Simulation summary

- LaRe3B2 [P6/mmm]: r²SCAN V/N 14.3 A^3/atom
- epsilon-FeO(OH): r²SCAN+U+rVV10 V/N 8.2 A^3/atom; vs expt.: volume 8.19 Å³/atom (diffraction)
- NiFe₂TcO₆ [Pc]: r²SCAN+U crystallographic density Dx 5.82 g/cm3, ΔE vs. competing phases 63 meV per atom
- Li₄FeSbO₆ [C2]: r²SCAN max. atomic moment 3.92 μB, μ_0M_s 0.00 T, ferromagnetic stabilization energy relative to the lowest competing magnetic order -4 meV per magnetic atom